Simulation summary

* Al1 Ga2 P3 (I-4m2, No. 119), -0.5% strain applied along the [100] axis: GFN1-xTB (tight binding) E$_{strained}$ − E$_{unstrained}$ 0.172 meV/atom, tension-positive uniaxial stress -0.512 GPa
* C1 Ge1 Si3 (R3m, No. 160), +2.4% (0001) biaxial strain: DFT (PBE) out-of-plane strain ε$_{⊥}$ for the (0001) orientation -0.869 %
* Ge2 Pb1 Si1 (P3m1, No. 156), (0001)-plane biaxial strain: +3%, cell clamped out of plane: DFT (PBEsol) density of states N(E) averaged over approximately E$_{F}$ ± 0.2 eV 0.199 states/eV per atom, direction-averaged in-plane stress σ$_{ip}$ (positive for tension) 3.377 GPa
* TaSi (Cmmm): PET-MAD-S 1.6 (machine-learned potential) Voigt–Reuss–Hill shear modulus 89.84 GPa, isotropic Young's modulus in the Voigt–Reuss–Hill (VRH) scheme 228.9 GPa, Hill-averaged Poisson ratio 0.274, longitudinal wave velocity of the polycrystalline aggregate 5.112 km s⁻¹, transverse acoustic velocity v$_{T}$ in polycrystalline form 2.853 km s⁻¹, θ$_{D}$ from elastic constants 377.5 K
* Ge5Si (P-3m1), -3% biaxial strain in the (0001) plane, other dimensions held: GFN1-xTB (tight binding) theoretical E$_{g}$ 0.0 eV
* Hf1 S1 Se1 (P3m1, No. 156), -0.75% strain applied along the [1-100] axis: rev-vdW-DF2 E$_{strained}$ − E$_{unstrained}$ 0.534 meV/atom, tension-positive uniaxial stress -0.991 GPa
* Br12 Cs4 In1 Nb1 (R-3m, No. 166): SevenNet-l3i5 (machine-learned potential) atomic volume 41 Å³ per atom
* Co3 Fe4 (R3, No. 146), external pressure of 5 GPa: DFT (PBE) cell parameter a 6.643 angstrom, c-axis length 6.130 angstrom, density ρ 8.510 g/cm^3, mean nearest-neighbor separation 2.473 angstrom, shortest Fe–neighbor distance in the first coordination shell 2.473 angstrom, maximum first-shell bond length around iron 2.551 angstrom
* Si9 Sn5 (Imm2, No. 44): DFT (PBEsol) atomic volume 25 Å³ per atom
* Al2 N1 P1 (R3m, No. 160), +2% strain applied along the [1-100] axis: PET-MAD-S 1.6 (machine-learned potential) frequency of the lowest Γ-point optical mode (negative values denote imaginary frequencies) 166.4 1/cm
* Re2 S3 Se1, 2D form: revPBE density of states N(E) averaged over approximately E$_{F}$ ± 0.2 eV 0.283 states/eV per atom
* NaYF4 (R-3m): DFT (PBEsol) frequency of the lowest Γ-point optical mode (negative values denote imaginary frequencies) 102.3 1/cm, orientationally averaged electronic relative permittivity ε$_{r}$,∞ 2.226, isotropically averaged refractive index n(λ → ∞) 1.492, n$_{e}$ − n$_{o}$ 0.007
* C1 Hf1 Mo1 Si1 (R3m, No. 160): DFT (PBEsol) density ρ 9.352 g/cm^3, mean nearest-neighbor separation 2.277 angstrom, cell parameter a 3.187 angstrom, c-axis length 19.05 angstrom, ⟨d⟩ from the Mo site to its 3 NNs 2.133 angstrom
* tin carbide (P6$_{3}$mc, No. 186), initial space group P63mc, form 2: DFT (r2SCAN) relative energy E$_{rel}$ (reference: R3m structure) -0.85 meV/atom
* Ge1 Ni4 Si1 (P-6m2, No. 187), in the Pd$_{4}$SiGe lattice: RPBE density of states N(E) averaged over approximately E$_{F}$ ± 0.2 eV 0.876 states/eV per atom
* C3 Hf2 N1 Zr2 (R-3m, No. 166): PET-OMat-S (machine-learned potential) (remark: without LO-TO splitting) highest optical phonon frequency at Γ 667 1/cm
* Ba1 O6 Sr1 Zr2 (P4/mmm, No. 123), +1% (001) biaxial strain: PET-OMAD-S (machine-learned potential) atomic volume 15 Å³ per atom
* Hg1 Mn1 Te2 (Cm, No. 8): DFT (PBE) atomic volume 34 Å³ per atom
* Ca2 Cl6 Pb1 (P-3m1, No. 164): SevenNet-0 (machine-learned potential) elastic stiffness constant C$_{44}$ 22.06 GPa
* BiSbTa2O4S4, sheet: LAK (remark: doubtful) hole conductivity effective mass (directional harmonic mean) 0.417 m_0
* scandium dodecaboride (Fm-3m, No. 225): LAK atomic volume 8 Å³ per atom; vs experiment: volume = 7.80 Å³/atom (diffraction)
* S4 Sn1 Zr1 (P2/m, No. 10), -1% strain applied along the [001] axis: PET-OMAD-S+D3(BJ) (machine-learned potential) E$_{strained}$ − E$_{unstrained}$ 0.597 meV/atom, tension-positive uniaxial stress -0.924 GPa
* Ge1 Ni2 Pt2 Si3 (Pm, No. 6), -0.8% (100) biaxial strain: DFT (PBEsol) atomic volume 14 Å³ per atom
* As1 Bi1 Se2 Te1, 2D form: hybrid DFT (HSE06) theoretical E$_{g}$ 1.1 eV
* M'-yttrium tantalate: RPBE hole conductivity effective mass (directional harmonic mean) 1.968 m_0
* Cd6S3SeTe2 (P3m1), +1.5% biaxial strain in the (0001) plane: DFT (PBE) atomic volume 30 Å³ per atom
* Pt3CoGeSi3 (Pm), -1% biaxial strain in the (001) plane: DFT (r2SCAN) cell parameter a 5.408 angstrom, lattice parameter b 3.506 angstrom, c-axis length 6.043 angstrom, density ρ 11.61 g/cm^3, mean nearest-neighbor separation 2.361 angstrom, shortest Si–neighbor distance in the first coordination shell 2.311 angstrom
* B2 N1 P1, 2D form, isotropic in-plane strain of +3%: DFT (r2SCAN) IP 5.4 eV
* S1 Se1 V1, 2D form: DFT (PBEsol) mean nearest-neighbor separation 2.375 angstrom, thickness d from the bottommost to the topmost atom 3.063 angstrom, cell parameter a 3.199 angstrom, ⟨d⟩ from the V site to its 6 NNs 2.401 angstrom
* Ca1 Ni1 O4 Tl1 (P2$_{1}$2$_{1}$2$_{1}$, No. 19): DFT (r2SCAN) highest spin moment of any atom 1.890 Bohr magnetons
* anti-litharge copper iodide, +1% strain applied along the [110] axis: PET-OMAD-S+D3(BJ) (machine-learned potential) atomic volume 23 Å³ per atom; vs experiment: unstrained CuI (F-43m): volume = 29.08 Å³/atom (diffraction)
* huntite-type LaSc$_{3}$B$_{4}$O$_{12}$: DFT (r2SCAN) (remark: doubtful: it includes the strain energy of another functional's geometry) E$_{form}$ -3.3 eV/atom